With MVS, we obtain for trigonal Ta2Sn2S7Se (P3m1) (uniaxial strain ∥ [11-20]: +1.5%) a density of states within about 0.4 eV of the Fermi energy of 0.293 states/eV per atom.
With GGA-PBEsol, we obtain for tetragonal LaPt3P (P4mm) (remark: without LO-TO splitting) a highest optical phonon frequency at Γ of 405 cm^-1.
With EAM (force field), we obtain for tetragonal ZrTiAg (I4mm) (+2% uniaxial deformation along [100], cell otherwise fixed) a lowest q = 0 optical phonon frequency ν_opt (minus sign if imaginary) of 106.2 cm^-1.
With HSE, we obtain for monoclinic Cd3Sc3P3SeS2 (Cm) a V/N of 26.2 A^3/atom.
With GGA-PBEsol, we obtain for Ba2CoIr3Cu2 (Pm) a theoretical bandgap energy of 0.00 eV.
Calculations on tetragonal CaZnCuGe2 (I-4m2) with r²SCAN yield an electron-phonon resistivity at 300 K of 10.7 uOhm cm.
Calculations on trigonal Hf3MnP4 (P3m1) with GGA-PBEsol yield a K_0 of 167 GPa.
With GGA-PBEsol, we obtain for monoclinic InTaSe4 (P2/c) (+2% uniaxial deformation along [100], cell otherwise fixed) a lowest q = 0 optical phonon frequency ν_opt (minus sign if imaginary) of -28.94 cm^-1.
Calculations on tetragonal MoPt2 (I4/mmm) with HSE yield a formation energy of -0.26 eV atom⁻¹.
With r²SCAN, we obtain for trigonal Ir2Ni (P-3m1) (uniaxial strain ∥ [11-20]: +1%) a density of states within about 0.2 eV of the Fermi energy of 1.092 states/eV per atom, an average Fermi velocity of 4.437 10⁵ m/s, a spin polarization near E_F of -22.77 %, a largest local magnetic moment (spin contribution) of 0.556 μ_B, a total energy per atom referenced to zero strain of 1.973 meV atom⁻¹ and a uniaxial stress σ (positive in tension) of 4.641 GPa.
With GGA-PBEsol, we obtain for Hg4SSeTe2 (I-42m) a Voigt–Reuss–Hill shear modulus of 13.07 GPa, a Young's modulus (Voigt–Reuss–Hill average) of 35.94 GPa, an elastic tensor component C11 of 58.62 GPa, an elastic tensor component C12 of 42.92 GPa, an elastic tensor component C13 of 42.34 GPa and an elastic tensor component C33 of 58.04 GPa.
With r²SCAN, we obtain for Ca4Ir2PdPtZn2 (Cm) a Pd–neighbour distance averaged over the 10 closest atoms of 2.904 Å and a Pt–neighbour distance averaged over the 10 closest atoms of 2.904 Å.
With PET-OMAD-S (machine-learned potential), we obtain for monoclinic IrAgCu3 (Cm) (ε_biax = +2.4% in the (001) plane) (remark: without LO-TO splitting) a highest optical phonon frequency at Γ of 242 cm^-1.
With r2SCAN+D3(BJ), we obtain for trigonal HfSSe (P3m1) a unit-cell edge length a of 3.589 Å, a lattice constant c of 25.52 Å, a mass density of 6.756 g cm⁻³ and a mean nearest-neighbor separation of 2.612 Å.
With r²SCAN, we obtain for rhombohedral LuBiO3 (R-3) (under an applied pressure of 2 GPa) a dilatation ΔV/V of -2.168 %.
With SCAN, we obtain for trigonal Bi3Sb2Te (P-3m1) a density of states within about 0.2 eV of the Fermi energy of 0.562 states/eV per atom.
With HSE, we obtain for tetragonal Sr2SnAgN (P4/mmm) a theoretical bandgap energy of 0.00 eV.
Calculations on tetragonal BeMgCd2Te4 (P-42m) with r²SCAN yield a unit-cell edge length a of 6.323 Å, a lattice constant c of 6.273 Å, a mass density of 5.089 g cm⁻³, a mean nearest-neighbor separation of 2.617 Å, a smallest first-neighbour distance of tellurium of 2.498 Å and a first-shell Te bond distance (max.) of 2.830 Å.
With GGA-PBEsol, we obtain for rhombohedral Si3Ge7 (R3m) (ε_biax = +1% in the (0001) plane) a lowest q = 0 optical phonon frequency ν_opt (minus sign if imaginary) of 47.74 cm^-1.
Calculations on cubic SrCu4In (F-43m) (cell parameters taken from CaCu4In) with rev-vdW-DF2 yield a density of states within about 0.2 eV of the Fermi energy of 0.443 states/eV per atom.
Calculations on beta-GaN (ε_biax = +2% in the (110) plane) with GGA-PBEsol yield a V/N of 11.7 A^3/atom. Measurements on unstrained GaN (P63mc) find a volume of 11.52 Å³/atom (diffraction).
With PET-MAD-S 1.6 (machine-learned potential), we obtain for cubic Mg2Si (Fm-3m) (ε_biax = -1% in the (001) plane) a total energy per atom referenced to zero strain of 1.941 meV atom⁻¹ and a mean in-plane stress (negative in compression) of -1.496 GPa.
With r²SCAN, we obtain for triclinic LuMoO4Cl (P-1) (ε_biax = +1% in the (001) plane) a lowest q = 0 optical phonon frequency ν_opt (minus sign if imaginary) of 62.05 cm^-1, a direction-averaged optical dielectric constant of 3.585 and a mean long-wavelength refractive index of 1.893.
With HSE, we obtain for chalcopyrite MgSiP2 (uniaxial strain ∥ [100]: +1%) a theoretical lowest direct bandgap of 1.968 eV. Measurements on unstrained MgSiP2 (chalcopyrite, I-42d) find a band gap of 2.03 eV.